Calculated properties

1. AsMgPSn [I2$_{1}$2$_{1}$2$_{1}$]: an optimally tuned hybrid (PBE-based) tuned short-range exact-exchange mixing parameter 27.4 %, Wannier spread Ω of the orbital used for tuning 3.06 Å²
2. CdGeS$_{4}$Sr [Ama2]: r2SCAN enthalpy of formation -1.17 eV per atom
3. Si$_{3}$U [Pm$\bar{3}$m]: r2SCAN shear modulus 97 GPa, elastic modulus 230 GPa
4. HoITe [Pmmn]: r2SCAN+D4 sliding barrier ΔE$_{slide}$ 3.78 meV/Å², interlayer sliding barrier (at the harder gap if there are two) 3.78 meV/Å²
5. AuTi$_{2}$ [I4/mmm]: r2SCAN ρ$_{calc}$ 9.54 g/cc, decomposition energy ΔE$_{d}$ (compound minus competing phases) 50 meV per atom, crystal binding energy relative to isolated atoms 4.63 eV per atom, total DOS at the Fermi energy 0.36 per eV per atom
6. GeO$_{6}$Te$_{2}$ [P2$_{1}$/c]: HSE06 calculated E$_{g}$^dir 5.54 eV, bandgap calculated with spin–orbit coupling (SOC) 5.41 eV, ρ$_{calc}$ 5.06 g/cc, decomposition energy ΔE$_{d}$ (compound minus competing phases) -13 meV per atom
7. Hf$_{2}$N$_{3}$Y(10$\bar{1}$1) surface [P6$_{3}$mc]: r2SCAN γ$_{surf}$ 2.05 J/m^2
8. Ba$_{3}$BiSn$_{4}$ [I4/mcm]: r2SCAN+rVV10 enthalpy of formation -0.80 eV per atom
9. Sc4HfN5 [Immm], interstitial As: r2SCAN net cell magnetic moment change ΔM for one added As atom 0.00 Bohr magnetons
10. Ba$_{2}$InO$_{6}$Sb [Fm$\bar{3}$m]: r2SCAN E$_{f}$(V_O) at the surface 1.58 eV
11. AlCaO$_{4}$Y [I4mm]: r2SCAN enthalpy of formation -3.51 eV per atom
12. Ba$_{3}$In$_{2}$O$_{6}$ [I4/mmm]: G0W0 from r2SCAN (with r2SCAN's spin-orbit coupling added) smallest direct bandgap in single-shot GW (G₀W₀) with spin–orbit effects 3.08 eV, calculated ΔE$_{g}$ (direct minus fundamental, SOC-corrected G0W0) 0.55 eV
13. C$_{3}$S$_{2}$ [Cmce]: r2SCAN+rVV10 magnetization M 0.00 μB per atom
14. NaCl-type BaS: G0W0 with spin-orbit coupling calculated band-gap energy 3.82 eV [measured: band gap = 3.78 eV (rock salt, indirect)]
15. zinc-blende InP [F-43m], Cr on In's site: the study of a defect (r2SCAN+rVV10, against HSE06's band edges) ΔH$_{f}$ of the defect at E$_{F}$ = E$_{VBM}$ + E$_{g}$/2 in its most favorable growth limit 1.60 eV
16. Mg$_{4}$Zr$_{3}$ [I4/mmm]: r2SCAN+rVV10 shear modulus 35 GPa, elastic modulus 87 GPa
17. CuTe$_{2}$Y(100) surface [P2/m]: r2SCAN+rVV10 γ$_{surf}$ 0.26 J/m^2
18. B$_{4}$O$_{8}$Th [C2/c]: derived from a search for surface states (r2SCAN) (remark: may differ on a face or cut of like energy) semi-local surface gap normalised to the bulk value, E$_{g}$,surf/E$_{g}$,bulk 89 %
19. CdGeP$_{2}$ chalcopyrite: r2SCANh magnetization M 0.00 μB per atom
20. BiF$_{20}$Sb$_{3}$ [C2]: r2SCAN+rVV10 shear modulus 17 GPa, elastic modulus 40 GPa
21. Ag3Au2 [C2/m]: r2SCAN+rVV10 shear modulus 33 GPa, elastic modulus 91 GPa
22. NaMg4P3 [R-3m], interstitial H: r2SCAN (remark: in a cell of 24 atoms, may include the filling of a band) E$_{bind}$ (single H interstitial) -1.48 eV
23. AgInMgSe$_{3}$ [Cm]: HSE06 calculated E$_{g}$^dir 1.25 eV, bandgap calculated with spin–orbit coupling (SOC) 1.21 eV
24. Mg2HgTe3 [Imm2]: HSE06 calculated E$_{g}$^dir 2.04 eV, bandgap calculated with spin–orbit coupling (SOC) 1.78 eV
25. Sr2GeSe4 [Pnma]: r2SCAN volume per atom 32.9 A^3/atom [measured: Sr2GeSe4 (Ama2): volume = 28.70 Å³/atom (diffraction)]
26. AgCsSn$_{3}$ [I4mm]: r2SCAN shear modulus 16 GPa, elastic modulus 42 GPa
27. Hf$_{3}$S$_{6}$Sc [C2/m]: r2SCAN+rVV10 enthalpy of formation -1.90 eV per atom
28. LuO$_{4}$W [P2/c]: r2SCAN+rVV10 K$_{0}$ 184 GPa
29. BBi$_{15}$O$_{24}$(12$\bar{1}$) surface [P1]: r2SCAN γ$_{surf}$ 0.17 J/m^2
30. BCaIr [Cmce]: r2SCAN ρ$_{calc}$ 7.51 g/cc, decomposition energy ΔE$_{d}$ (compound minus competing phases) 15 meV per atom, crystal binding energy relative to isolated atoms 5.76 eV per atom, total DOS at the Fermi energy 0.30 per eV per atom
31. ordered Hg$_{0.5}$Cd$_{0.5}$Se [P$\bar{4}$m2], gallium interstitial (Ga$_{i}$): a hydrogen-like model (on r2SCAN+rVV10's band mass) (remark: a hydrogen-like estimate) donor level below the CBM (HSE06) 0.00 eV, deepest defect level from the nearest band edge (HSE06) 0.03 eV
32. Cu3(PO4)2 [P-1]: r2SCAN largest atom-resolved magnetic moment 0.70 Bohr magnetons, saturation magnetisation μ_0M_s 0.00 T, E(lowest non-FM order) − E(FM) -16 meV per magnetic atom [measured: ordered moment = 0.68 μB (for Cu)]